crystal	space group	case	method	remark	result	measured
Ba2CoWO6	Fm-3m	+1.5% biaxial strain in the (001) plane	DFT (PBEsol)	-	density of states within about 0.2 eV of the Fermi level 0.446 states/eV per atom; spin polarisation near the Fermi level -99.86 %; largest spin moment on one atom 2.586 μB; energy relative to the unstrained cell 2.560 meV/atom; mean in-plane stress, positive in tension 2.314 GPa	Ba2CoWO6 (Fm-3m): ordered moment = 2 μB (for Co, at 2 K, by neutron diffraction, on a powder)
AlMnLa2O6	P4/mmm, No. 123	P = 5 GPa	DFT (PBEsol)	-	largest spin moment on one atom 2.793 μB	-
Hg3Zn5S8	P3m1	-	RPBE	-	calculated smallest direct gap 0.613 eV	-
Ti3SrBa2O9	Cmmm, No. 65	+2% (001) biaxial strain	vdW-DF-C09	-	hole mass (harmonic mean over directions) 1.150 m_e	-
Ni2GeSi	Pmc21	-	DFT (PBE)	-	lattice constant a 3.414 Å; lattice constant b 5.747 Å; lattice constant c 5.295 Å; density 6.972 g/cm³; mean distance to the nearest neighbour 2.319 Å; shortest distance from Si to its first shell of neighbours 2.291 Å	-
carborundum (SiC)	P3m1, No. 156	-	DFT (PBEsol)	-	volume 10.6 Å³ per atom	SiC (R3m): volume = 10.35 Å³/atom (diffraction)
ordered W0.75Mo0.25S1.75Se0.25	P3m1, No. 156	-0.5% uniaxial deformation along [1-100]	DFT (PBE)	doubtful	electron effective mass 0.60 electron masses	-
Sr2TiRuO6	I4/m	-	LAK	doubtful: it includes the strain energy of another functional's geometry	formation energy -2.83 eV per atom	-
InGaS3	R-3	-0.75% uniaxial strain along [0001]	r2SCAN+D3(BJ)	-	energy relative to the unstrained cell 0.421 meV/atom; uniaxial stress, positive in tension -0.900 GPa	-
Hf2ZrSiO8	Pmm2	-	DFT (PBEsol)	-	calculated smallest direct gap 1.729 eV	-
Cd3SeTe2	P-3m1, No. 164	P = 4.5 GPa	WC	-	calculated band gap 0.00 eV	-
cubic perovskite strontium titanium trioxide	-	-1.2% uniaxial deformation along [111]	DFT-LDA	doubtful	lowest optical phonon at the zone centre (negative if imaginary) 57.32 cm⁻¹	-
SnGe2	I4/mmm	-	DFT-LDA	-	formation energy 0.28 eV per atom	-
SnPb4Se5	I4/mmm, No. 139	+1.6% biaxial strain parallel to (001), zero out-of-plane strain	DFT (PBEsol)	-	mean distance to the nearest neighbour 3.017 Å; shortest distance from Se to its first shell of neighbours 2.978 Å; longest distance from Se to its first shell of neighbours 3.084 Å	-
ordered AlP0.5Sb0.5	R3m, No. 160	-1.5% biaxial strain parallel to (10-10), zero out-of-plane strain	DFT (PBEsol)	-	energy relative to the unstrained cell 5.836 meV/atom; mean in-plane stress, positive in tension -2.554 GPa	-
CdAg3	P63/mmc, No. 194	-	DFT (PBEsol)	-	volume 17.3 Å³ per atom	-
ordered Ta0.25Nb0.75W	Cmmm, No. 65	-	PET-MAD-S 1.6 (machine-learned potential)	-	lowest optical phonon at the zone centre (negative if imaginary) 33.46 cm⁻¹	-
Cu2InAlO4	P-3m1	-	DFT (PBEsol)	-	formation energy -1.52 eV per atom	-
spinel dicobalt titanate	Fd-3m, No. 227	-	DFT (PBEsol)	-	volume 10.2 Å³ per atom	-
PbZrBa2O6	P4/mmm, No. 123	-	WC	-	formation energy -2.66 eV per atom	-
Te2O3Se3	Cmm2	at 4 GPa	DFT (PBEsol)	-	volume 20.6 Å³ per atom	-
SnSi4C	P3m1, No. 156	-1.6% (0001) biaxial strain	DFT (r2SCAN)	-	volume 18.3 Å³ per atom	-
scandium orthoaluminate (ScAlO3)	Cm, No. 8	+1.5% biaxial strain parallel to (100), zero out-of-plane strain	DFT (PBEsol)	-	mean distance to the nearest neighbour 1.878 Å; shortest distance from Al to its first shell of neighbours 1.826 Å; longest distance from Al to its first shell of neighbours 2.178 Å	-
Mo5B2Si (T2)	-	P = 10 GPa	vdW-DF2	-	density of states within about 0.4 eV of the Fermi level 0.616 states/eV per atom	-